Calculated properties

At the PET-OMat-S (machine-learned potential) level, orthorhombic In3BP3Sb [Amm2] shows a lowest q = 0 optical phonon frequency ν_opt (minus sign if imaginary) of 51.76 cm^-1.
At the r2SCAN+D3(BJ)-ATM level, trigonal InB3P2Sb2 [P3m1] shows a DOS near EF (about ±0.2 eV) of 0.120 states/eV per atom.
According to AM05, orthorhombic PtPd5GeSi2 [Amm2] has a DOS near EF (about ±0.2 eV) of 0.194 states/eV per atom.
At the MGGAC level, Pt ((111) in-plane biaxial strain of +0.75%) shows a DOS near EF (about ±0.2 eV) of 1.691 states/eV per atom, an average electron speed at the Fermi level of 4.194 10⁵ m/s, a free-carrier plasma energy averaged over all directions of 8.591 eV, a basal-plane Drude plasma energy ħω_p of 8.442 eV, an unscreened plasma frequency along c of 8.882 eV and a (ρλ)_avg over directions of 3.959 10⁻¹⁶ Ω m². Experiment gives unstrained Pt (Fm-3m) a plasma energy of 6.6 eV (300 K, infrared Drude fit) and a plasma energy of 5.15 eV (Drude fit by eye to infrared optical constants). Experiment gives unstrained Pt (fcc, Fm-3m) a plasma energy of 5.15 eV (optical).